{"compound": "alpha-Si₃N₄", "space_group": "P31c", "system": "-3% equibiaxial strain in (0001)", "method": "PBE", "calculated band gap [eV]": 5.2, "experiment": "unstrained Si3N4 (P31c): optical gap 5.6 eV (powder, diffuse reflectance edge)"}
{"compound": "W3AlC2", "space_group": "P63/mmc", "system": "-2.4% uniaxial strain along [0001]", "method": "PBEsol", "calculated band gap [eV]": 0.0}
{"compound": "TaMoCN", "space_group": "R3m", "method": "LDA", "calculated band gap [eV]": 0.0}
{"compound": "ordered LiTa₀.₅Nb₀.₅O₃", "space_group": "C2", "method": "HSE06@PBE", "calculated band gap [eV]": 5.8}
{"compound": "Li4MgPbO4", "space_group": "C2/m", "method": "r²SCAN", "calculated band gap [eV]": 0.0}
{"compound": "PbCl₂", "system": "nanosheet", "method": "RPBE", "calculated band gap [eV]": 3.2}
{"compound": "Cd2STe", "space_group": "R3m", "system": "at 1 GPa", "method": "optB88-vdW", "calculated band gap [eV]": 0.0}
{"compound": "Cd2TiO4", "space_group": "Pbam", "method": "PBE", "calculated band gap [eV]": 1.5}
{"compound": "WSbI", "space_group": "P6̄m2", "method": "LDA", "calculated band gap [eV]": 0.0}
{"compound": "GeBiInSe₄", "space_group": "I4̄m2", "method": "HSE06", "calculated band gap [eV]": 0.0}
{"compound": "Rh₂CdSn", "space_group": "Fm3̄m", "system": "P = 7.5 GPa", "method": "PBE", "calculated band gap [eV]": 0.0}
{"compound": "GeSi₂N₄", "space_group": "R3m", "method": "GFN1-xTB (tight binding)", "calculated band gap [eV]": 2.7}
{"compound": "Al3As2Sb", "space_group": "P3m1", "method": "RPBE", "calculated band gap [eV]": 0.7}
{"compound": "B2 CsCl", "method": "GW (G₀W₀@LDA)", "calculated band gap [eV]": 7.9, "experiment": "band gap 8.3 eV"}
{"compound": "TiWAgCu", "space_group": "P4mm", "method": "RPBE", "calculated band gap [eV]": 0.0}
{"compound": "Ni2CuSn", "space_group": "P-6m2", "method": "PBEsol", "calculated band gap [eV]": 0.0}